First-principles data

| Compound | Symmetry | System | lab value | Functional | Remark | Result |
|---|---|---|---|---|---|---|
| orthorhombic La2Cu2Ag | Cmmm | neutral V_Cu | - | r2SCAN meta-GGA | - | net magnetic moment of the vacancy supercell relative to the pristine supercell 0.00 μ_B |
| monoclinic Ta11Al4 | P2/m | dilute Fe impurity | - | r2SCAN meta-GGA | - | enthalpy of solution of Fe substituting for Ta -0.28 eV; enthalpy of solution of Fe substituting for Ta at the solubility limit -0.10 eV; misfit volume of substitutional iron on the tantalum sublattice -8.4 Å3 |
| tetragonal ScZr16Si7 | I422 | - | - | r2SCAN meta-GGA | - | formation enthalpy -0.7 eV atom⁻¹ |
| tetragonal CuIn8As7S32 | I-4 | - | - | r2SCAN+rVV10 | - | maximum magnetic moment on an individual atom 0.32 μ_B; volume magnetization μ_0M 0.00 T; energy of the lowest non-ferromagnetic order relative to the ferromagnetic state -2 meV per magnetic atom |
| tetragonal Fe8Ni | I4/mmm | - | - | DFT (PBEsol) | - | area-averaged γ of the equilibrium crystal shape (ECS) 2.785 J/m²; equilibrium crystal shape (ECS) flatness 1; elongation ratio of the Wulff shape 1.01; sphericity of the Wulff shape 0.96; ΔE_f (5 nm particle) 0.299 eV atom⁻¹ |
| orthorhombic Ca2Ir2Zn | Immm | - | - | r2SCAN meta-GGA | the magnetic order is undecided | net magnetic moment μ 0.0 μB/atom |
| tetragonal Ba3Y2O6 | I4/mmm | (101) slab | - | r2SCAN meta-GGA | - | γ_surf 0.7 J/m² |
| Pd4Te3I4 | P-1 | (011) surface | - | r2SCAN+rVV10 | - | semi-local DFT electron affinity (EA) 4.90 eV; semilocal ionisation potential IP = E_vac − E_V 5.65 eV |
| monoclinic SiSe2 | P21/c | - | SiSe2 (Ibam): volume 28.28 Å³/atom (diffraction) | r2SCAN+D4 | - | volume per atom 27 Å3/atom |
| tetragonal SrCu6Si2 | P4/mmm | (001) slab | - | r2SCAN meta-GGA | - | γ_surf 1.1 J/m² |
| Ga2Si2O7 | P21/c | - | - | PBE0 | - | net magnetic moment μ 0.0 μB/atom |
| Zr4InN2 | Cmcm | - | - | r2SCAN meta-GGA | - | calculated density 7.27 g cm⁻³; E_compound − E_competing phases 87 meV per atom; cohesive energy 6.19 eV atom⁻¹; density of states at the Fermi energy 0.36 per eV per atom |
| ScVGe | I4/mmm | - | - | r2SCAN meta-GGA | - | surface energy of the most stable facet and termination 0.96 J/m²; WF of the most easily formed facet in its most stable termination 3.08 eV |
| monoclinic Zr2PtSi2 | C2/m | (112) slab | - | r2SCAN meta-GGA | - | work function φ 4.5 eV |
| tetragonal Ag2MgGeTe4 | I-4 | - | - | evGW0 | - | calculated band gap E_g 1.3 eV |
| tetragonal RuNbO4 | I41md | transition: Curie | - | r2SCAN meta-GGA | - | energy of the spin-disordered state relative to the magnetically ordered state 11 meV per spin; proportion of spin magnitude preserved under magnetic disorder 89 %; pressure change ΔP induced by magnetic disorder 0.1 GPa |
| low-temperature Li3AsO4 | - | - | density 3.07 g/cm³ (orthorhombic, 288 K) | r2SCAN meta-GGA | - | calculated density 3.18 g cm⁻³; E_compound − E_competing phases -144 meV per atom; cohesive energy 4.43 eV atom⁻¹ |
| monoclinic PbZrO4 | P2/c | (010) slab | - | r2SCAN+rVV10 | - | semi-local DFT electron affinity (EA) 4.99 eV; semilocal ionisation potential IP = E_vac − E_V 7.30 eV |
| orthorhombic LuYO3 | Pnma | - | - | r2SCAN+U ΔSCF, scaled to measurement | - | estimated energy of the first Ce³⁺ 4f–5d absorption band 3.62 eV |
| cubic ordered AlSb0.875P0.125 | F-43m | - | - | HSE06 hybrid DFT | - | net magnetic moment μ 0.0 μB/atom |
| tetragonal Sr2Ga7Ge | P4mm | - | - | r2SCAN+rVV10 | - | net magnetic moment μ 0.0 μB/atom |
| orthorhombic Ba2PN3 | Cmce | - | - | r2SCAN meta-GGA | - | bulk modulus K 86 GPa |
| tetragonal TbMn2Ge2 | I4/mmm | - | ordered moment 8.81 μB (polycrystal, for Tb, 2 K, neutron powder diffraction) | r2SCAN meta-GGA | 4f moments left out | maximum magnetic moment on an individual atom 3.54 μ_B; volume magnetization μ_0M 0.00 T; absolute value of the spin polarization at E_F 0.00 %; energy of the lowest non-ferromagnetic order relative to the ferromagnetic state -57 meV per magnetic atom |
| tetragonal SrZn3Ga | I-4m2 | (112) slab | - | r2SCAN meta-GGA | - | work function φ 3.4 eV |
| BaS4O13 | C2/c | - | - | PBE0 | - | formation enthalpy -1.5 eV atom⁻¹ |
| Mg3In | R-3m | - | - | r2SCAN meta-GGA | - | bulk modulus K 45 GPa |
| hexagonal Sc2CrB6 | P6/mmm | NM calculation | - | r2SCAN meta-GGA | - | calculated density 4.22 g cm⁻³; cohesive energy 6.09 eV atom⁻¹; density of states at the Fermi energy 0.329 per eV per atom |
| tetragonal W2AlSi3 | P4mm | - | - | r2SCAN meta-GGA | - | calculated density 9.59 g cm⁻³; E_compound − E_competing phases 11 meV per atom; cohesive energy 5.86 eV atom⁻¹; density of states at the Fermi energy 0.32 per eV per atom |
| Ti2Ga3Al | I-4m2 | - | - | r2SCAN meta-GGA | - | net magnetic moment μ 0.0 μB/atom |
| triclinic Na15Ba12WAs16 | P1 | - | - | r2SCAN+rVV10 | - | shear elastic modulus 20 GPa; Young's modulus E 50 GPa |
| orthorhombic Lu2TiO5 | Cmcm | - | - | r2SCAN meta-GGA | - | calculated band gap E_g 3.3 eV |
| hexagonal Ho6RhSb2 | P-62m | - | - | r2SCAN+rVV10 | - | formation enthalpy -0.9 eV atom⁻¹ |